Calculated properties

| compound | space group | case | theory | remark | result | lab value |
|---|---|---|---|---|---|---|
| trigonal YbAl$_{2}$Si$_{2}$ | P$\bar{3}$m1, #164 | - | r2SCAN meta-GGA | - | unit cell dimension a 4.137 Å; unit cell dimension c 6.775 Å; volumetric mass density 4.683 g/cm3; average distance from each atom to its closest neighbor 2.588 Å; shortest nearest-neighbor distance 2.497 Å | a = 4.156, c = 6.914 Å (powder, X-ray diffraction) |
| PbSe2 | I4/mcm | Lu substituting for Pb, 1 in 8 | DFT (PBEsol) | - | unit cell dimension a 6.368 Å; unit cell dimension c 7.601 Å; average distance from the dopant site to its 8 nearest neighbors 2.926 Å; relative variation of the volume per atom -1.907 % | - |
| Th3P4-type Pa$_{3}$As$_{4}$ | - | Sb-for-As substitution, 1-in-16 replacement | r2SCAN meta-GGA | - | unit cell dimension a 8.601 Å; average distance from the dopant site to its 9 nearest neighbors 3.119 Å; relative variation of the volume per atom 1.352 % | - |
| Ta2WMo5N8 | P3m1 | Bi substituting for Mo (site 2 of 5), 5% Bi | r2SCAN meta-GGA | - | unit cell dimension a 2.880 Å; unit cell dimension c 23.14 Å; average distance from the dopant site to its 6 nearest neighbors 2.398 Å; relative variation of the volume per atom 2.030 % | - |
| Hf3TiP4 | P3m1 | - | r2SCAN meta-GGA | - | unit cell dimension a 3.630 Å; unit cell dimension c 12.18 Å; volumetric mass density 8.453 g/cm3; average distance from each atom to its closest neighbor 2.550 Å; shortest nearest-neighbor distance 2.453 Å | - |
| monoclinic Au$_{6}$ZnGa | C2/m, #12 | - | DFT (PBEsol) | - | unit cell dimension a 5.963 Å; unit-cell parameter b 6.013 Å; unit cell dimension c 7.882 Å | - |
| W3MoS5Te3 | Pm | Cl substituting for S (site 4 of 5), 1 in 10 | r2SCAN+D3(BJ) | - | unit cell dimension a 5.702 Å; unit-cell parameter b 3.300 Å; unit cell dimension c 13.12 Å; average distance from the dopant site to its 3 nearest neighbors 2.464 Å; relative variation of the volume per atom -0.393 % | - |
| CaZrP$_{2}$ | - | (11$\bar{2}$0) thin film, thickness: approx. 9 Å, indexing: ordered cell | DFT (PBEsol) | - | unit cell dimension a 6.546 Å; unit-cell parameter b 7.081 Å; average distance from each atom to its closest neighbor 2.609 Å; thickness d from the bottommost to the topmost atom 7.835 Å | - |
| orthorhombic MnSbS$_{2}$Cl | Pnma, #62 | P-for-S substitution (5-fold site), 1-in-16 replacement | r2SCAN meta-GGA | not the ground state | unit cell dimension a 9.497 Å; unit-cell parameter b 3.808 Å; unit cell dimension c 12.35 Å; average distance from the dopant site to its 5 nearest neighbors 2.698 Å; relative variation of the volume per atom -0.778 % | - |
| Zn4SSe2Te | Cm | Cl substituting for S, 1 in 4 | r2SCAN meta-GGA | - | unit cell dimension a 13.46 Å; unit-cell parameter b 4.105 Å; unit cell dimension c 7.005 Å; average distance from the dopant site to its 4 nearest neighbors 2.610 Å; relative variation of the volume per atom 2.345 % | - |
| trigonal Cu$_{2}$Al$_{3}$ | P$\bar{3}$m1, #164 | - | r2SCAN meta-GGA | - | unit cell dimension a 4.100 Å; unit cell dimension c 4.990 Å | a = 4.106, c = 5.094 Å (τ3) |
| Fe-langasite Ba$_{3}$Fe$_{3}$Si$_{2}$NbO$_{14}$ | - | - | r2SCAN meta-GGA | not the ground state | unit cell dimension a 8.579 Å; unit cell dimension c 5.239 Å | a = 8.523, c = 5.235 Å (langasite, 300 K, x-ray powder diffraction) |
| triclinic In$_{4}$Al$_{2}$P$_{5}$Sb | P1, #1 | As-for-P substitution (site 5 of 5), 1-in-10 replacement | r2SCAN meta-GGA | - | unit cell dimension a 4.167 Å; unit-cell parameter b 7.211 Å; unit cell dimension c 10.98 Å; average distance from the dopant site to its 4 nearest neighbors 2.580 Å; relative variation of the volume per atom 0.878 % | - |
| orthorhombic TiMoSiGe | Pmm2, #25 | Al-for-Ge substitution, 1-in-8 replacement | r2SCAN meta-GGA | - | unit cell dimension a 2.978 Å; unit-cell parameter b 7.924 Å; unit cell dimension c 5.204 Å; average distance from the dopant site to its 12 nearest neighbors 2.809 Å; relative variation of the volume per atom -0.252 % | - |
| Ba2LaTaO6 | R-3 | - | HSE06 hybrid DFT | - | unit cell dimension a 6.141 Å; unit cell dimension c 14.79 Å | - |
| Sr2MnPt3Si4 | P-4m2 | Ga substituting for Si (site 3 of 3), 6.25% Ga | DFT (PBEsol) | - | unit cell dimension a 4.208 Å; unit cell dimension c 10.12 Å; average distance from the dopant site to its 5 nearest neighbors 2.568 Å; relative variation of the volume per atom 0.574 % | - |
| trigonal Ti$_{3}$TaGa$_{2}$C$_{2}$ | P3m1, #156 | - | r2SCAN meta-GGA | - | unit cell dimension a 3.071 Å; unit cell dimension c 13.44 Å; volumetric mass density 7.386 g/cm3; average distance from each atom to its closest neighbor 2.290 Å; shortest nearest-neighbor distance 2.103 Å | - |
| triclinic ZnMnSiO$_{5}$ | P$\bar{1}$, #2 | Fe-for-Mn substitution (site 1 of 2), 1-in-4 replacement | r2SCAN meta-GGA | not the ground state | unit cell dimension a 5.144 Å; unit-cell parameter b 5.327 Å; unit cell dimension c 6.918 Å; average distance from the dopant site to its 6 nearest neighbors 1.916 Å; relative variation of the volume per atom 0.481 % | - |
| orthorhombic In$_{4}$AlP$_{3}$As$_{2}$ | Imm2, #44 | - | r2SCAN meta-GGA | - | unit cell dimension a 4.160 Å; unit-cell parameter b 20.88 Å; unit cell dimension c 5.900 Å | - |
| trigonal AuAgF$_{6}$ | P312, #149 | O-for-F substitution, 1-in-18 replacement | HSE06 hybrid DFT | - | unit cell dimension a 5.350 Å; unit cell dimension c 5.138 Å; mean nearest-neighbor distance d$_{NN}$ of the dopant site 1.919 Å; relative variation of the volume per atom -2.719 % | - |
| orthorhombic strontium iodide | Pbca, #61 | - | HSE06 hybrid DFT | - | unit cell dimension a 8.002 Å; unit-cell parameter b 15.60 Å; unit cell dimension c 8.266 Å; volumetric mass density 4.397 g/cm3; average distance from each atom to its closest neighbor 3.332 Å; shortest nearest-neighbor distance 3.303 Å | a = 7.896, b = 15.268, c = 8.251 Å (diffraction, on the paper's own axes), density = 4.55 g/cm³ |
| orthorhombic Rh$_{5}$Sn$_{3}$ | Cmmm, #65 | In-for-Sn substitution (8-fold site), 1-in-12 replacement | r2SCAN meta-GGA | - | unit cell dimension a 7.337 Å; unit-cell parameter b 8.400 Å; unit cell dimension c 4.141 Å; average distance from the dopant site to its 8 nearest neighbors 2.728 Å; relative variation of the volume per atom -0.120 % | - |
| Sc4Ru3Co | I4/mmm | - | r2SCAN meta-GGA | - | unit cell dimension a 4.489 Å; unit cell dimension c 12.67 Å | - |
| alpha-tantalum hemicarbide | P$\bar{3}$m1, #164 | Cu-for-Ta substitution, 1-in-18 replacement | r2SCAN meta-GGA | - | unit cell dimension a 3.103 Å; unit cell dimension c 4.928 Å; average distance from the dopant site to its 3 nearest neighbors 2.290 Å; relative variation of the volume per atom -0.760 % | - |